We ran PBEsol on monoclinic GaSc4InN6 (space group C2/m, no. 12) and found that its hole effective mass mh* harmonically averaged over directions is 0.535 m_0.
When orthorhombic TiTa2NbAl12 (space group Pmmm, no. 47) is calculated with PET-MAD-S 1.6 (machine-learned potential), the Hill shear modulus is 98.62 GPa and the Young's modulus E in the Hill approximation is 232.1 GPa.
We ran PBE on tetragonal SrZrO3 (strontium zirconate) (space group P4mm, no. 99) (at 9 GPa) and found that its volumetric strain is -5.565 %.
We ran PBE on monoclinic Ta3IrO8 (space group P2/m, no. 10) and found that its mass per unit volume is 10.05 g/cc, its average nearest-neighbour interatomic distance is 2.001 Å, its a-axis length is 4.843 Å, its cell parameter along the b axis is 3.045 Å, its unit-cell parameter c is 9.671 Å and its angle β between the conventional lattice vectors a and c is 90.46 °.
When monoclinic Se5Te (space group C2, no. 5) (+3% biaxial strain in the (010) plane, other dimensions held) is calculated with LDA (remark: doubtful: the gap is so narrow that the bands may be crossed or inverted), the calculated minimum vertical band gap is 0.128 eV.
We ran PBEsol on monoclinic Li2TaNbO6 (space group C2/m, no. 12) (-1.2% uniaxial strain along [100]) and found that its a-axis length is 4.978 Å, its cell parameter along the b axis is 9.643 Å, its unit-cell parameter c is 10.08 Å, its mass per unit volume is 5.386 g/cc, its average nearest-neighbour interatomic distance is 1.974 Å and its shortest bond length from Nb to its first coordination sphere is 1.939 Å.
When trigonal Zn4Se3Te (space group P3m1, no. 156) is calculated with r2SCAN, the hole effective mass mh* harmonically averaged over directions is 0.315 m_0.
We ran WC on rhombohedral Li8TiO6 (space group R-3, no. 148) (at 9 GPa) and found that its volume is 7.8 Å3/atom.
When cubic LuPtCu4 (space group F-43m, no. 216) is calculated with r2SCAN (remark: doubtful: it includes the strain energy of another functional's geometry), the heat of formation is -0.42 eV atom⁻¹.
When tetragonal HfSnGe2O8 (space group I-4, no. 82) (+1.6% uniaxial strain along [001]) is calculated with HSE06@PBE, the calculated minimum vertical band gap is 4.125 eV.
We ran rev-vdW-DF2 on monoclinic Ge2SSe (space group P21/m, no. 11) and found that its shortest bond length from Se to its first coordination sphere is 2.586 Å and its d_max from Se to its first coordination shell is 2.597 Å.
When rhombohedral CaGa2Sb2 (space group R-3m, no. 166) is calculated with PBE, the heat of formation is -0.44 eV atom⁻¹.
We ran PBEsol+D3(BJ) on MgCu6Zn (space group P4/mmm) (+1.6% biaxial strain in the (110) plane) and found that its calculated Eg is 0.00 eV.
We ran rev-vdW-DF2 on NiTiCl6 (space group R3) (+3% biaxial strain in the (0001) plane) and found that its magnetic moment is 0.25 μB/atom.
When hexagonal Ag4InBi (space group P-6m2, no. 187) (at 8 GPa) is calculated with PBE, the density of states N(E) averaged over approximately EF ± 0.2 eV is 0.296 states/eV per atom.
We ran PBEsol on Pt3Zn3Sn2 (space group Pmm2) (-1% biaxial strain in the (010) plane) and found that its a-axis length is 4.046 Å, its cell parameter along the b axis is 5.804 Å, its unit-cell parameter c is 5.686 Å, its mass per unit volume is 12.67 g/cc, its average nearest-neighbour interatomic distance is 2.635 Å and its shortest bond length from Sn to its first coordination sphere is 2.755 Å.
When orthorhombic Hg2MgSTe2 (space group Imm2, no. 44) (+2% uniaxial strain along [100]) is calculated with PBEsol, the total energy per atom referenced to zero strain is 1.504 meV/atom and the axial stress under uniaxial loading (tensile positive) is 0.808 GPa.
We ran AM05 on tetragonal Sb4AlP2As3 (space group I-4m2, no. 119) (remark: doubtful: it includes the strain energy of another functional's geometry) and found that its heat of formation is 0.25 eV atom⁻¹.
When tetragonal SrCaCo2O4 (space group I4/mmm, no. 139) (+0.75% biaxial strain in the (110) plane) is calculated with rigid-ion Morse (force field) (remark: doubtful: it relaxed to a cell whose proportions differ from the given one's by over 8%), the volume is 13.3 Å3/atom.
When cubic Eu2HgIn (space group Fm-3m, no. 225) is calculated with PET-OMat-S (machine-learned potential), the volume is 30.6 Å3/atom.
When an atomically thin sheet of GeSc2Te4 is calculated with LDA, the electron affinity (EA) is 4.75 eV.
We ran PBE on PtCoOSe (space group R3m) (+2.25% uniaxial strain along [1-100], other dimensions held) (remark: doubtful) and found that its density of states N(E) averaged over approximately EF ± 0.2 eV is 0.444 states/eV per atom.
We ran PBE on rhombohedral La4Ti3O12 (space group R-3, no. 148) and found that its a-axis length is 5.599 Å, its unit-cell parameter c is 26.36 Å, its mass per unit volume is 6.204 g/cc and its average nearest-neighbour interatomic distance is 2.031 Å. In the lab, it shows a = 5.561, c = 26.24 Å (neutron powder diffraction refinement).
We ran SevenNet-0 (machine-learned potential) on monoclinic Fe4PtNi5 (space group P2/m, no. 10) (-4.5% biaxial strain in the (100) plane) and found that its volume is 11.3 Å3/atom.
We ran PBE on rhombohedral ZrV4N5 (space group R-3m, no. 166) and found that its density of states N(E) averaged over approximately EF ± 0.2 eV is 0.705 states/eV per atom.
We ran LDA on an atomically thin sheet of SnBiSbTe4 and found that its electron affinity (EA) is 4.47 eV.
When ThHg2 (space group P63/mmc) (-2.4% biaxial strain in the (10-10) plane) is calculated with r2SCAN, the lowest zone-centre optic mode frequency (negative when imaginary) is 58.84 cm-1.
We ran WC on SiSn (space group P63mc) and found that its ΔE relative to P3m1 is 31.76 meV/atom.
We ran optB88-vdW on orthorhombic MoP (molybdenum phosphide) (space group Cmcm, no. 63) and found that its density of states N(E) averaged over approximately EF ± 0.2 eV is 0.609 states/eV per atom and its ⟨vF⟩ is 5.034 10⁵ m/s.
When tetragonal CuAuRe2O8 (space group I-4, no. 82) is calculated with PBEsol, the heat of formation is -1.09 eV atom⁻¹.
We ran r2SCAN on CsCl-type AgLa (space group Pm-3m, no. 221) (-1% biaxial strain in the (001) plane) and found that its density of states N(E) averaged over approximately EF ± 0.2 eV is 0.886 states/eV per atom and its ⟨vF⟩ is 5.203 10⁵ m/s.
When tetragonal BaSrHf2O6 (space group P4/mmm, no. 123) (P4/mmm order with 67% unlike pairs) is calculated with r2SCAN0, the calculated Eg is 6.20 eV.